Computed values

Cs2AuO2Br (space group #63) by r2SCAN+rVV10 => volume 26 Å³/atom
NaBePO4 (space group #82) by DFT-r2SCAN => volume 11 Å³/atom [experimental value: NaBePO4 (P21/c): volume = 10.74 Å³/atom (diffraction)]
Rb6V11O28 (space group #8) by r2SCAN+U => volume 15 Å³/atom
LiEuSb (space group #194) by DFT-r2SCAN => volume 27 Å³/atom
PbTaO4 (space group C2/c) by r2SCAN+rVV10 => volume 13 Å³/atom
MnOsSi2 (space group Fm-3m) by DFT-r2SCAN => volume 12 Å³/atom
CrBr2 (space group #12) by DFT-r2SCAN => volume 28 Å³/atom
SO3I2Cl (space group #2) by HSE06+D3 => volume 23 Å³/atom
Rb2CuO2 (space group Immm) by DFT-r2SCAN => volume 23 Å³/atom
CsAuCl3 (space group #86) by r2SCAN+rVV10 => volume 34 Å³/atom [experimental value: CsAuCl3 (Fm-3m): volume = 28.61 Å³/atom (diffraction)]
FeV3S6 (space group P6322) by DFT-r2SCAN => volume 16 Å³/atom
LaBN (space group #63) by DFT-r2SCAN => volume 14 Å³/atom